* Ti2Sb2TeSe (Imm2), at 1.5 GPa: DFT (PBEsol) near-Fermi-level density of states (DOS, window half-width ≈ 0.2 eV) 0.189 states/eV per atom
* C₈H₇BrO₂Ru (P1̄, #2), at 2 GPa: r²SCAN+D3(BJ) a 6.332 Å, unit-cell edge length b 7.201 Å, unit-cell parameter c 9.229 Å, density ρ 2.653 g/cm^3, average nearest-neighbour interatomic distance 1.229 Å, d_min(H–first shell) 1.074 Å [observed: C8H7BrO2Ru (P-1): a = 6.108, b = 6.854, c = 11.658 Å (single crystal, 150 K, single-crystal X-ray diffraction, on the paper's own axes)]
* YbFe₂Ge₂ (I4/mmm, #139), spins alternating (110) planes: PBEsol+SOC (remark: 4f moments left out) near-Fermi-level density of states (DOS, window half-width ≈ 0.4 eV) 0.899 states/eV per atom, maximum local spin moment 1.675 μB, maximum absolute site-resolved orbital moment m_orb 0.076 μB
* Au₂MgGeS₄ (Pmn2₁, #31): DFT (r2SCAN) atomic volume 23 Å³ per atom
* Ta₅Mn₄Ir (P4/mmm, #123): MACE-MPA-0 (machine-learned potential) bulk modulus B 228 GPa
* BaCa₂AlO₄F (I4/mcm, #140): SevenNet-0 (machine-learned potential) (remark: without LO-TO splitting) ω_max(Γ) 709 cm-1
* Fe₇InN₂ (Fm3̄m, #225), +0.75% biaxial strain in the (001) plane: PBEsol+DMFT calculated energy band gap 0.0 eV
* Co4Pt5Cu (P4/mmm), +3% biaxial strain in the (001) plane, other dimensions held: HISS calculated energy band gap 0.0 eV
* PtAuAs₂ (P3̄m1, #164): DFT (LDA) bulk modulus B 128 GPa
* MoPd₆Au₂ (C2/m, #12): HSE12s near-Fermi-level density of states (DOS, window half-width ≈ 0.2 eV) 0.553 states/eV per atom
* InB7P6As2 (P3m1): HSE06+D3(BJ) near-Fermi-level density of states (DOS, window half-width ≈ 0.4 eV) 0.069 states/eV per atom
* H₃GaNF₃ (Aem2, #39), +2.25% biaxial strain in the (010) plane: PET-OMat-S+D3(BJ) (machine-learned potential) ΔE vs. the undeformed cell 2.125 meV/atom, mean in-plane normal stress in the tension-positive convention 1.612 GPa
* AlCu₅ (P2/m, #10), on the lattice of NiCu5: TM near-Fermi-level density of states (DOS, window half-width ≈ 0.2 eV) 0.299 states/eV per atom
* Ga6AsSb5 (C222): PET-MAD-S 1.6 (machine-learned potential) lowest ω_opt(Γ) (< 0 if imaginary) 60.41 cm-1
* C7H9NO2S (P1): DFT (LDA) (remark: doubtful) average electron effective mass 1.85 m0
* ZrZn2Sb (I-4m2): DFT (r2SCAN) atomic volume 19 Å³ per atom
* chromium monoboride (CrB) (P6₃/mmc, #194): MS0 near-Fermi-level density of states (DOS, window half-width ≈ 0.2 eV) 0.675 states/eV per atom, average band velocity magnitude at EF 2.891 10⁵ m/s
* ZnHfF6 (P-31c): hybrid DFT (HSE06) calculated minimum direct energy gap 8.715 eV
* AlPd₆Te (P4/mmm, #123), on the lattice of ScPd6Te: DFT (r2SCAN) near-Fermi-level density of states (DOS, window half-width ≈ 0.2 eV) 0.558 states/eV per atom, Hill-averaged shear modulus GH 35.39 GPa, aggregate Young's modulus Y (VRH) 97.29 GPa, elastic stiffness c11 170.9 GPa, elastic stiffness c12 114.1 GPa, elastic stiffness c13 108.7 GPa
* In3Al2N2Sb3 (R3m): DFT (PBEsol) atomic volume 24 Å³ per atom
* CuCNS (P6₃mc, #186): CHGNet 0.3.0+D3(BJ) (machine-learned potential) atomic volume 17 Å³ per atom [observed: CuCNS (Pbca): volume = 16.53 Å³/atom (diffraction)]
* beta-cristobalite SiO2 (I-42d): rigid-ion Morse (force field) (remark: doubtful) elastic stiffness c44 79.71 GPa, Poisson's ratio νH in the Hill approximation 0.321, longitudinal wave velocity of the polycrystalline aggregate 10.15 km/s, isotropic aggregate VS 5.209 km/s, Debye temperature (elastic) 675.4 K [observed: SiO2 (amorphous): Poisson's ratio = 0.17; SiO2 (amorphous, vitreous silica): transverse speed of sound = 3750 m/s (ultrasonics); SiO2 (phase not stated): Debye temperature = 586 K (single crystal); SiO2 (quartz, P3121): longitudinal speed of sound = 6.06 km/s (isotropic polycrystalline average)]
* Ni₃AgCuGa₃ (Pmm2, #25), at 12 GPa: DFT (PBEsol) near-Fermi-level density of states (DOS, window half-width ≈ 0.2 eV) 0.455 states/eV per atom
* Ni₂MnGa (I4/mmm, #139), at 15 GPa: DFT (PBEsol) magnetic moment 1.0 μB per atom [observed: Ni2MnGa (martensite) at ambient pressure: saturation moment per atom = 1 μB (approximate, read from composition map)]